Simulation summary

B-Ta2O5 in C2/c / GGA-PBE (remark: doubtful) / ⟨dNN⟩ 1.910 Å / a-axis length 12.95 Å [expt.: a = 12.785, b = 4.854, c = 5.528 Å (X-ray powder diffraction, on the paper's own axes)]
monoclinic InGa2BN4 in Cm, No. 8, P = 20 GPa / GGA-PBEsol / a-axis length 11.16 Å / b lattice parameter 2.984 Å / c-axis lattice parameter 5.259 Å / density ρ 6.749 g/cm³ / ⟨dNN⟩ 1.732 Å / shortest B nearest-neighbour distance 1.538 Å
monoclinic GeSO3 in P2_1/m, No. 11 / DFT-LDA (remark: doubtful: it relaxed to a cell whose proportions differ from the given one's by over 8%; without LO-TO splitting) / ω_max(Γ) 900 cm⁻¹
C14 ScFe2 in P6_3/mmc, No. 194 / MACE-MPA-0 (machine-learned potential) / atomic volume 14.4 A^3/atom [expt.: ScFe2 (Fd-3m): volume = 14.53 Å³/atom (diffraction)]